When zinc-blende InAs ((110) biaxial strain, ε∥ = +2.25%, ε⊥ = 0) is calculated with SevenNet-l3i5 (machine-learned potential) (remark: without LO-TO splitting), the highest phonon wavenumber at q = 0 (without LO–TO splitting) is 192 cm⁻¹. Experiment gives unstrained InAs (F-43m) a highest zone-centre phonon of 216.3 cm⁻¹ (Raman line scan).

When corundum-type In2O3 (R-3c) is calculated with GGA-PBEsol (remark: without LO-TO splitting), the highest phonon wavenumber at q = 0 (without LO–TO splitting) is 589 cm⁻¹. Measurements on In2O3 (R-3c) find a highest zone-centre phonon of 590 cm⁻¹ (the highest Raman-active mode, of Eg symmetry, at room temperature, by Raman scattering, on a powder).

We ran PET-OMat-S+D3(BJ) (machine-learned potential) on Ba₃SSe₂ (#187) (remark: without LO-TO splitting) and found that its highest phonon wavenumber at q = 0 (without LO–TO splitting) is 238 cm⁻¹.

We ran r²SCAN on L12 PaIr₃ ((001) biaxial strain, ε∥ = +2.4%, ε⊥ = 0) (remark: without LO-TO splitting) and found that its highest phonon wavenumber at q = 0 (without LO–TO splitting) is 148 cm⁻¹.

We ran r2SCAN+rVV10 on Pb₄Al₂TaNbO₁₂ (#139) (remark: without LO-TO splitting) and found that its highest phonon wavenumber at q = 0 (without LO–TO splitting) is 939 cm⁻¹.

When intermetallic Mg₇Hf (#225) is calculated with GGA-PBE (remark: without LO-TO splitting), the highest phonon wavenumber at q = 0 (without LO–TO splitting) is 262 cm⁻¹.

We ran rev-vdW-DF2 on MgSnO₃ (magnesium tin oxide) (#160) ((0001) biaxial strain, ε∥ = +2%, ε⊥ = 0) (remark: without LO-TO splitting) and found that its highest phonon wavenumber at q = 0 (without LO–TO splitting) is 627 cm⁻¹.

We ran WC on rutile TiO2 (P42/mnm) (remark: without LO-TO splitting) and found that its highest phonon wavenumber at q = 0 (without LO–TO splitting) is 803 cm⁻¹. In experiments on it, the highest zone-centre phonon is 826 cm⁻¹ (rutile, B2g, highest Raman-active mode).

We ran PET-OMat-S (machine-learned potential) on a nanosheet of ZrSnSe₄ (zirconium tin selenide) (remark: without LO-TO splitting) and found that its highest phonon wavenumber at q = 0 (without LO–TO splitting) is 247 cm⁻¹.

We ran GGA-PBEsol on KNaAgI₃ (potassium sodium silver iodide) (#25) (remark: without LO-TO splitting) and found that its highest phonon wavenumber at q = 0 (without LO–TO splitting) is 192 cm⁻¹.

When β-Si₃N₄ (at 7.5 GPa) is calculated with GGA-PBEsol (remark: without LO-TO splitting), the highest phonon wavenumber at q = 0 (without LO–TO splitting) is 1078 cm⁻¹. Experiment gives Si3N4 (beta, P63/m) at ambient pressure a highest zone-centre phonon of 1045 cm⁻¹ (ceramic, 300 K, micro-Raman).

When Al₄PAs₃ (#38) is calculated with PET-MAD-S 1.6 (machine-learned potential) (remark: without LO-TO splitting), the highest phonon wavenumber at q = 0 (without LO–TO splitting) is 394 cm⁻¹.